Computed values

YbB6 (Pm-3m); revPBE; volume 10.2 A^3/atom
β-F<sub>3</sub>Y; vdW-DF2; volume 12.9 A^3/atom [experiment: volume 11.96 Å³/atom (diffraction)]
rock-salt BrNa (Fm-3m); r2SCAN+D3; volume 25.5 A^3/atom [experiment: volume 26.65 Å³/atom (305 K, diffraction)]
hexagonal ReB2 (P63/mmc); r2SCAN0; volume 8.9 A^3/atom [experiment: volume 9.08 Å³/atom (diffraction)]
CaC2 (I4/mmm); B3LYP; volume 16.5 A^3/atom [experiment: CaC2 (P-1): volume 16.32 Å³/atom (diffraction)]
CeRh<sub>3</sub> (Pm-3m); GGA-PBE; volume 16.7 A^3/atom [experiment: volume 16.28 Å³/atom (diffraction)]
3R-ZrCl2 (R3m); MACE-MPA-0 (a learned potential that was trained on PBE), at its own relaxed structure and not DFT's; volume 25.1 A^3/atom [experiment: volume 21.33 Å³/atom (diffraction)]
PrPt<sub>2</sub> (Fd-3m); rev-vdW-DF2; volume 19.7 A^3/atom [experiment: volume 19.09 Å³/atom (diffraction)]
rock-salt SY; r2SCANh; volume 21.0 A^3/atom [experiment: volume 20.65 Å³/atom (diffraction)]
1T-S<sub>2</sub>Ti; vdW-DF2; volume 21.4 A^3/atom [experiment: volume 18.96 Å³/atom (diffraction)]
NbO<sub>6</sub>Sr<sub>2</sub>Yb (P2<sub>1</sub>/c); revPBE; volume 14.5 A^3/atom [experiment: volume 13.83 Å³/atom (295 K, diffraction)]
Na3As-type Na<sub>3</sub>Sb; rev-vdW-DF2; volume 29.2 A^3/atom [experiment: volume 29.48 Å³/atom (diffraction)]
rhombohedral F<sub>3</sub>Ti; optB86b-vdW; volume 14.5 A^3/atom [experiment: volume 14.53 Å³/atom (diffraction)]
orthorhombic PtSi (Pnma); B3LYP; volume 15.8 A^3/atom [experiment: volume 14.95 Å³/atom (diffraction)]
AsCu<sub>4</sub>KS<sub>4</sub> (P2<sub>1</sub>); BEEF-vdW; volume 20.7 A^3/atom [experiment: volume 19.65 Å³/atom (293 K, diffraction)]
Na<sub>2</sub>O<sub>7</sub>Ti<sub>3</sub> (P2<sub>1</sub>/m); SCAN; volume 12.0 A^3/atom [experiment: volume 12.16 Å³/atom (diffraction)]
orthorhombic GaLiS<sub>2</sub>; BEEF-vdW; volume 20.6 A^3/atom [experiment: volume 20.01 Å³/atom (diffraction)]
O<sub>18</sub>Pb<sub>2</sub>Se<sub>5</sub>V<sub>3</sub> (Pnma); BLYP (remark: it relaxed far from the starting structure); volume 16.7 A^3/atom [experiment: volume 14.74 Å³/atom (293 K, diffraction)]
α-CoI<sub>2</sub>; rVV10; volume 28.7 A^3/atom
Br<sub>3</sub>In (C2/m); optB88-vdW; volume 31.6 A^3/atom [experiment: volume 30.33 Å³/atom (diffraction)]
A15 Nb<sub>3</sub>Pb; PBE0; volume 18.9 A^3/atom [experiment: volume 18.30 Å³/atom (diffraction)]
β-AlF<sub>6</sub>K<sub>3</sub>; r2SCAN+D4; volume 14.9 A^3/atom
Al<sub>3</sub>LiN<sub>4</sub>Sr (P-1); GGA-PBEsol; volume 11.4 A^3/atom
claudetite I (As<sub>2</sub>O<sub>3</sub>); GGA-PBE; volume 19.1 A^3/atom [experiment: volume 15.74 Å³/atom (diffraction)]
CaAl4O7 (C2/c); MS2; volume 12.4 A^3/atom [experiment: volume 12.42 Å³/atom (295 K, diffraction)]
Mn<sub>3</sub>Si (Fm-3m); rVV10; volume 11.2 A^3/atom [experiment: volume 11.67 Å³/atom (diffraction)]
perovskite KCoF3 (Pm-3m); LDA; volume 12.2 A^3/atom [experiment: volume 13.49 Å³/atom (diffraction)]
Ca<sub>3</sub>O<sub>6</sub>W (P2<sub>1</sub>/c); AM05; volume 12.8 A^3/atom [experiment: volume 12.91 Å³/atom (diffraction)]
alpha-Bi<sub>2</sub>O<sub>3</sub>; GGA-PBEsol; volume 16.3 A^3/atom [experiment: volume 16.51 Å³/atom (diffraction)]
calcite-type VBO3 (R-3c); AM05; volume 8.8 A^3/atom [experiment: volume 8.64 Å³/atom (diffraction)]
orthorhombic ZnSiN2 (Pna21); LDA; volume 10.0 A^3/atom
NaBaP3O9 (P212121); revPBE+D3; volume 14.1 A^3/atom [experiment: volume 14.02 Å³/atom (diffraction)]